Computed values

Task: estimate the r²SCAN+rVV10 result for MgCd2Se3 [Cc].
Answer: net spin moment 0.00 Bohr magnetons per atom

Task: estimate the r²SCAN+rVV10 result for Rb2MgSiTe4 [I-42m].
Answer: volumetric mass density 4.44 g cm⁻³, energy above the lowest-energy combination of other phases -21 meV atom⁻¹ and cohesion energy 3.17 eV per atom

Q: What does r2SCAN give for La28Pd11Ga [Cm] (remark: the magnetic order is undecided)?
A: The net spin moment is 0.01 Bohr magnetons per atom.

Q: What does HSE06 give for NaInGe2O6 pyroxene?
A: The calculated minimum direct band gap is 4.59 eV.

Task: estimate the a hydrogen-like model (on r²SCAN+rVV10's band mass) result for N at the Te position in ScSb3Te6 [R-3m] (remark: a hydrogen-like estimate).
Answer: acceptor ionization energy 0.00 eV and trap depth of the deepest defect level, relative to the nearest band edge 0.00 eV

Task: estimate the r²SCAN+U, scaled to measurement result for CaSnTeO6 [P312].
Answer: r2SCAN+U-derived photon energy of Mn(II) emission 2.49 eV

Task: estimate the r2SCAN result for HfAuAl [P-6m2].
Answer: net spin moment 0.00 Bohr magnetons per atom

Q: What does r²SCAN+U give for PbNi7Ge12O32 [Cm]?
A: The volumetric mass density is 6.03 g cm⁻³ and the energy above the lowest-energy combination of other phases is 110 meV atom⁻¹.

Q: What does r2SCAN give for the (101) surface of Ba2MgAsP [C2/m]?
A: The surface energy σ is 0.60 J/m^2.

Task: estimate the r²SCAN+U result for Ca3ZnNi4(SO4)8 [C2/m].
Answer: calculated bandgap 4.21 eV

Task: estimate the the study of a defect (r²SCAN+rVV10, against HSE06's band edges) result for interstitial Si in Cu2CdGeTe4 [I-42m].
Answer: E_f(defect) at E_F = (E_V + E_C)/2 for the most favorable chemical potentials 2.35 eV and ΔE_f of the interstitial (E_F at mid-gap, μ of the pure element) 2.32 eV

Task: estimate the r2SCAN result for Cs3AcF6 (11-3) [P21/c].
Answer: surface energy σ 0.24 J/m^2

Q: What does r2SCAN give for garnet Li3Nd3Te2O12 (110)?
A: The surface energy σ is 1.23 J/m^2.

Q: What does r2SCAN give for CaWF6 [R-3]?
A: The calculated bandgap is 0.57 eV.

Q: What does r2SCAN give for Zn3TeS2 [Cc]?
A: The volumetric mass density is 4.82 g cm⁻³, the energy above the lowest-energy combination of other phases is 42 meV atom⁻¹ and the cohesion energy is 2.90 eV per atom.

Task: estimate the r2SCAN result for PmAu5 [F-43m] (remark: 4f levels left out).
Answer: calculated bandgap 0.00 eV

Q: What does r²SCAN+rVV10 give for NaSn2S3 [Immm]?
A: The bulk elastic modulus is 58 GPa.

Q: What does HSE06 give for LiCa3OsO6 [R-3c]?
A: The calculated minimum direct band gap is 2.71 eV and the calculated fundamental gap including spin–orbit effects is 2.43 eV.

Q: What does r2SCAN give for Ag5Ga2 (201) [C2/c]?
A: The r2SCAN energy change on adsorption of H2O without dissociation is -0.25 eV.

Q: What does r2SCAN give for HfTaN [P3m1]?
A: The Wulff-averaged surface energy is 2.30 J/m^2, the relative area of the most exposed facet family in the Wulff construction is 72 %, the flatness of the crystal's equilibrium form is 1, the equilibrium crystal shape (ECS) elongation is 1.16, the Wulff shape sphericity Ψ is 0.88 and the formation energy ΔE_f for a 5 nm crystallite is -0.925 eV per atom.

Q: What does the study of doping limits (r²SCAN+rVV10, against HSE06's band edges) give for As2Te2S [P21/c]?
A: The E_F − E_V at the p-type doping limit is 0.00 eV, the n-type doping limit below the conduction band minimum is 0.22 eV and the min(n-type doping limit below CBM, p-type doping limit above VBM) is 0.00 eV.

Task: estimate the GW (G0W0@r²SCAN) result for zircon-type ScVO4 [I41/amd] (start: r²SCAN).
Answer: calculated bandgap 4.68 eV
In the lab, ScVO4 (I41/amd) shows an optical gap of 3.49 eV (77 K, lowest band of the luminescence excitation spectrum).

Task: estimate the the study of adsorption in HSE06+D4 (starting from r²SCAN's structures) result for Cr5B3 (213) [I4/mcm].
Answer: adsorption energy of oxygen from HSE06 with the D4 dispersion correction -1.99 eV, adsorption energy of nitrogen from HSE06 with the D4 dispersion correction -2.31 eV and difference in adsorption energies ΔE_ads(N) − ΔE_ads(O) from D4-corrected HSE06 -0.32 eV

Task: estimate the r2SCAN result for Ti2PSe [P-6m2].
Answer: volume 16.7 Å³ per atom